DFT results

Calculations on In2Si2O7 (indium disilicate) (space group C2/m) (+0.8% uniaxial deformation along [001]) with HSE06 yield a lattice parameter a of 6.625 angstrom, a b of 8.624 angstrom, a length of lattice vector c of 4.755 angstrom, a crystallographic density Dx of 4.990 g/cc, an average nearest-neighbour interatomic distance of 1.716 angstrom and a minimum first-shell coordination distance d_min of Si of 1.611 angstrom. Experiment gives In2Si2O7 (C2/m) a = 6.626, b = 8.604, c = 4.707 Å (single crystal, 300 K, single-crystal X-ray diffraction, on the paper's own axes). Experiment gives unstrained In2Si2O7 (C2/m) a density of 5112 kg/m³.
Calculations on TiV3C3 (space group R3m) (ε_biax = +1.5% in the (0001) plane) with r²SCAN+rVV10 yield a density of states N(E) averaged over approximately EF ± 0.2 eV of 0.684 states/eV per atom.